First-principles data

Formula; Space group; Case; Functional; Remark; Result; observed
fluorite-type CoSi2; Fm-3m; -1% uniaxial strain along [111]; PBE; -; lowest zone-center optical phonon frequency (negative if imaginary) 325.5 cm-1; -
In3GaO6; R3; -; GW (G0W0 from PBE); -; computed Eg 2.18 eV; -
In3Pb; Cmmm, No. 65; -; WC; -; "density of states within about 0.2 eV of the Fermi energy 0.423 states/eV per atom; average band velocity magnitude at EF 11.17 10⁵ m/s; shear modulus (VRH average) 3.93 GPa; Hill-averaged Young's modulus 11.42 GPa; Poisson's ratio νH in the Hill approximation 0.455; longitudinal wave velocity of the polycrystalline aggregate 2.371 km s⁻¹"; -
CoAg2Cu; Ama2, No. 40; -1% uniaxial strain along [010]; SevenNet-l3i5 (machine-learned potential); -; "energy difference ΔE with respect to the unstrained lattice 0.309 meV/atom; stress along the uniaxial loading direction (positive for tension) -0.653 GPa"; -
AlYO3; P3m1, No. 156; at 4 GPa; PBEsol; -; computed Eg 3.11 eV; -
γ-copper iodide; F-43m, No. 216; at 8 GPa; WC; -; computed Eg^dir 1.361 eV; CuI (F-43m) at ambient pressure: band gap = 3.12 eV
HfZr3N4; Pm-3m; -; r²SCAN; -; atomic volume 11.9 A^3/atom; -
tetragonal tungsten disilicide; -; -1.6% biaxial strain in the (001) plane; MACE-MPA-0 (machine-learned potential); -; "energy difference ΔE with respect to the unstrained lattice 14.98 meV/atom; mean in-plane stress σ∥ (positive = tensile) -11.40 GPa"; -
YbPbS2; R-3m, No. 166; -; PBEsol; -; atomic volume 23.7 A^3/atom; -
cadmium tellurate; F-43m, No. 216; at 1.5 GPa; PBEsol; -; conduction-band effective mass 0.31 m_0; -
ordered InTe0.5Se0.25S0.25; P3m1, No. 156; -0.75% biaxial strain in the (0001) plane; PBE+D3(BJ); doubtful; hole conductivity effective mass (directional harmonic mean) 0.119 m_0; -
Cu2CdSnO4; P-3m1, No. 164; -3% uniaxial strain along [1-100]; r²SCAN; -; magnetic moment per atom 0.00 Bohr magnetons per atom; -
phenacite-type germanium(IV) nitride; -; -; PBEsol; -; εs 10.2; Ge3N4 (phase not stated): static permittivity = 6.5 (film)
cuprite (copper(I) oxide); -; -; r²SCANh; -; computed Eg^dir 1.684 eV; band gap = 2.2 eV (cuprite)
ordered MgSe0.25Te0.375S0.375; Pm, No. 6; -; MACE-MPA-0 (machine-learned potential); -; atomic volume 28.2 A^3/atom; -
ScZr4Ni5Sn5; R3m, No. 160; -; PBE; -; heat of formation -0.67 eV per atom; -